First-principles data

rhombohedral VI3 [R-3] / rev-vdW-DF2 (remark: open d shells are described poorly without a U; only collinear orders in a small cell were searched) / net magnetic moment per formula unit: 2 μB / largest atomic moment: 2.07 μB
Magnéli phase V$_5$O$_9$ [P-1] / RPBE//rev-vdW-DF2 (remark: open d shells are described poorly without a U; only collinear orders in a small cell were searched) / net magnetic moment per formula unit: 7 μB / largest atomic moment: 1.50 μB
cementite-type tricobalt carbide / optB88-vdW//rev-vdW-DF2 (remark: only collinear orders in a small cell were searched) / net magnetic moment per formula unit: 2.93 μB / largest atomic moment: 1.03 μB
molybdenum tetrabromide [C2/m] / r²SCAN+rVV10//rev-vdW-DF2 (remark: open d shells are described poorly without a U; only collinear orders in a small cell were searched) / net magnetic moment per formula unit: 1 μB / largest atomic moment: 0.90 μB
C15 ZrZn$_2$ [Fd-3m] / rev-vdW-DF2 (remark: only collinear orders in a small cell were searched) / net magnetic moment per formula unit: 0.80 μB / largest atomic moment: 0.66 μB
vanadium tetrafluoride [P2$_1$/c] / r²SCAN+rVV10//rev-vdW-DF2 (remark: has imaginary modes; open d shells are described poorly without a U; only collinear orders in a small cell were searched) / net magnetic moment per formula unit: 0.00 μB / largest atomic moment: 0.94 μB
Sc$_7$P$_3$ [P6$_3$mc] / r²SCAN+rVV10//rev-vdW-DF2 (remark: only collinear orders in a small cell were searched) / net magnetic moment per formula unit: 1.07 μB / largest atomic moment: 0.26 μB
beta-titanium trichloride / optB88-vdW//rev-vdW-DF2 (remark: has imaginary modes; open d shells are described poorly without a U; only collinear orders in a small cell were searched) / net magnetic moment per formula unit: 0.17 μB / largest atomic moment: 0.14 μB
V$_6$Si$_5$ [Ibam] / r²SCAN+rVV10//rev-vdW-DF2 (remark: only collinear orders in a small cell were searched) / net magnetic moment per formula unit: 1.26 μB / largest atomic moment: 0.93 μB
tetratitanium heptoxide [P-1] / optB88-vdW//rev-vdW-DF2 (remark: open d shells are described poorly without a U; only collinear orders in a small cell were searched) / net magnetic moment per formula unit: 0.66 μB / largest atomic moment: 0.24 μB
triniobium octachloride [P-3m1] / rev-vdW-DF2 (remark: open d shells are described poorly without a U; only collinear orders in a small cell were searched) / net magnetic moment per formula unit: 0.00 μB / largest atomic moment: 0.23 μB
Co2Zn11 [I-43m] / rev-vdW-DF2 (remark: only collinear orders in a small cell were searched) / net magnetic moment per formula unit: 0.57 μB / largest atomic moment: 0.26 μB
RuP [Pnma] / r²SCAN+rVV10//rev-vdW-DF2 (remark: has imaginary modes; only collinear orders in a small cell were searched) / net magnetic moment per formula unit: 0.00 μB / largest atomic moment: 0.28 μB
Nb$_2$F$_5$ [Im-3m] / rev-vdW-DF2 (remark: has imaginary modes; open d shells are described poorly without a U; only collinear orders in a small cell were searched) / net magnetic moment per formula unit: 0.33 μB / largest atomic moment: 0.12 μB
tolbachite (copper(II) chloride) / RPBE//rev-vdW-DF2 (remark: open d shells are described poorly without a U; only collinear orders in a small cell were searched) / net magnetic moment per formula unit: 1 μB / largest atomic moment: 0.53 μB; vs experiment: ordered moment = 0.5 μB (monoclinic layered, for Cu, 2 K, neutron powder diffraction)
rutile vanadium dioxide / RPBE//rev-vdW-DF2 (remark: has imaginary modes; open d shells are described poorly without a U; only collinear orders in a small cell were searched) / net magnetic moment per formula unit: 1 μB / largest atomic moment: 1.02 μB
MoZn$_6$ [Fm-3m] / r²SCAN+rVV10//rev-vdW-DF2 (remark: only collinear orders in a small cell were searched) / net magnetic moment per formula unit: 0.28 μB / largest atomic moment: 0.26 μB
vanadium(III) chloride [R-3] / optB88-vdW//rev-vdW-DF2 (remark: has imaginary modes; open d shells are described poorly without a U; only collinear orders in a small cell were searched) / net magnetic moment per formula unit: 2 μB / largest atomic moment: 1.86 μB
CuO [P42/mmc] / r²SCAN+rVV10//rev-vdW-DF2 (remark: open d shells are described poorly without a U; only collinear orders in a small cell were searched) / net magnetic moment per formula unit: 0.00 μB / largest atomic moment: 0.54 μB; vs experiment: CuO (C2/c): ordered moment = 0.65 μB (for Cu)